Calculated properties

| Compound | Space group | System | Theory | Remark | Result | measured |
|---|---|---|---|---|---|---|
| Tl2Na2TiTe4 | C222 | - | HSE06 | - | formation energy per atom -0.68 eV/atom | - |
| beta-WB | No. 63 | under uniaxial strain of -1.2% in the [010] direction | PBEsol | - | softest optical mode frequency at q = 0 (negative if unstable) 159.7 1/cm | - |
| Mg₂ScAl | No. 123 | - | LDA | - | density of states within about 0.2 eV of the Fermi energy 0.576 states/eV per atom; average v_F 5.213 10⁵ m/s | - |
| BaNiF6 | R-3m | +2% uniaxial strain along [1-100], other dimensions held | optB88-vdW | - | elastic strain energy 1.375 meV atom⁻¹; σ_uniaxial (tensile > 0) 1.657 GPa | - |
| Ti₃Zn₂Ga | No. 65 | - | MACE-MPA-0 (machine-learned potential) | - | formation energy per atom -0.31 eV/atom | - |
| SrY₃Zn₂ | No. 123 | - | r2SCAN | - | formation energy per atom -0.18 eV/atom | - |
| CdHg₂Zn₂S₅ | No. 119 | cell parameters taken from CdHg₂Zn₂Se₅ | DSH | - | calculated electronic band gap 1.49 eV | - |
| ScZn2 | Cmmm | - | LDA | doubtful: it includes the strain energy of another functional's geometry | energy per atom referenced to the P6/mmm structure -0.30 meV atom⁻¹ | - |
| LiAgPb2I6 | R3 | at 4 GPa | PBEsol | - | softest optical mode frequency at q = 0 (negative if unstable) 32.36 1/cm; ⟨ε_∞⟩ 7.381; polarization-averaged long-wavelength refractive index 2.717 | - |
| BaAgBiSeS₂ | No. 6 | - | HISS | - | volume 27.3 A^3/atom | - |
| Zr₂PtPdSi₂ | No. 187 | - | PBEsol | - | resistivity–mean free path product in the basal plane 22.08 10⁻¹⁶ Ω m²; ρ_0λ along c 14.90 10⁻¹⁶ Ω m²; Voigt-Reuss-Hill Poisson ratio ν_VRH 0.346; polycrystalline longitudinal sound velocity 4.883 km/s; transverse elastic wave velocity in the polycrystal 2.370 km/s; Θ_D (elastic) 310.6 K | - |
| Ti₂CuZn | No. 65 | - | r²SCAN+rVV10 | - | total magnetic moment per atom 0.42 μ_B/atom | - |
| NbIrCo | No. 194 | under uniaxial strain of +1.2% in the [11-20] direction | r2SCAN | - | cell parameter a 4.229 Å; cell length c 5.333 Å; crystal density 13.72 g/cm3; average distance from each atom to its closest neighbor 2.514 Å; minimum first-shell coordination distance d_min of Co 2.438 Å; d_max from Co to its first coordination shell 2.805 Å | - |
| LaMgAsO | No. 129 | - | HSE06 | - | formation energy per atom -2.17 eV/atom | - |
| PdAu2In | I-4m2 | - | LAK | - | volume 19.0 A^3/atom | - |
| CdZrAg | No. 194 | - | r2SCAN | - | formation energy per atom -0.13 eV/atom | - |
| Nb₃MoS₅Se₃ | No. 156 | - | r²SCAN+D3(BJ) | without LO-TO splitting | top zone-centre optical mode 438 1/cm | - |
| ZrWCoSi₂ | No. 119 | - | r²SCAN+rVV10 | - | density of states within about 0.2 eV of the Fermi energy 0.575 states/eV per atom; spin polarization near E_F -17.51 %; maximum spin magnetic moment on a single atom 1.559 μB | - |
| FeGe2 | I4/mcm | at 9 GPa | PBEsol+SOC | - | total magnetic moment per atom 0.35 μ_B/atom | - |
| Rb₃YBr₆ | No. 148 | - | r2SCAN | - | static dielectric constant 5.7 | - |
| TiSi2C3 | P3m1 | at 5 GPa | HSE06 | - | calculated electronic band gap 1.98 eV | - |
| Cd₄SSe₃ | No. 160 | - | PBEsol | - | softest optical mode frequency at q = 0 (negative if unstable) 27.56 1/cm; lattice thermal conductivity at 300 K, averaged over x, y and z 6.790 W m⁻¹ K⁻¹; κ_ph(300 K) perpendicular to the c axis 6.823 W m⁻¹ K⁻¹; isotopically pure lattice thermal conductivity κ_pure at 300 K, averaged over x, y and z 6.948 W m⁻¹ K⁻¹ | - |
| Sn5S2Se2Te | R3m | on the lattice of Pb5S2Se2Te | PBEsol | without LO-TO splitting | top zone-centre optical mode 201 1/cm | - |
| AlIn₃Se₄ | No. 221 | - | r2SCAN | - | formation energy per atom -0.48 eV/atom | - |
| Y₄RuCo | No. 97 | cell parameters taken from Sc₄RuCo | LDA | - | density of states within about 0.2 eV of the Fermi energy 1.108 states/eV per atom | - |
| MgCd3S4 | P-43m | - | r²SCAN+D3(BJ)-ATM | - | formation energy per atom -1.06 eV/atom | - |
| BeHg₂ZnS₄ | No. 156 | - | PET-OMAD-S (machine-learned potential) | - | formation energy per atom -0.48 eV/atom | - |
| Li₂Ga₂SeS₃ | No. 5 | - | SevenNet-0 (machine-learned potential) | - | bulk elastic modulus 36 GPa | - |
| ZnAlNO | No. 29 | - | PBEsol | - | Θ_D (elastic) 605.9 K | - |
| Cs₄AuI₂Cl | No. 10 | - | PBEsol | - | Θ_D (elastic) 97.58 K | - |
| CaRhP | No. 109 | - | HSE06 | - | volume 19.0 A^3/atom | - |
| PdSn₂ | No. 225 | - | r²SCAN+rVV10 | - | volume 22.4 A^3/atom | PdSn2 (I41/acd): volume 21.37 Å³/atom (diffraction) |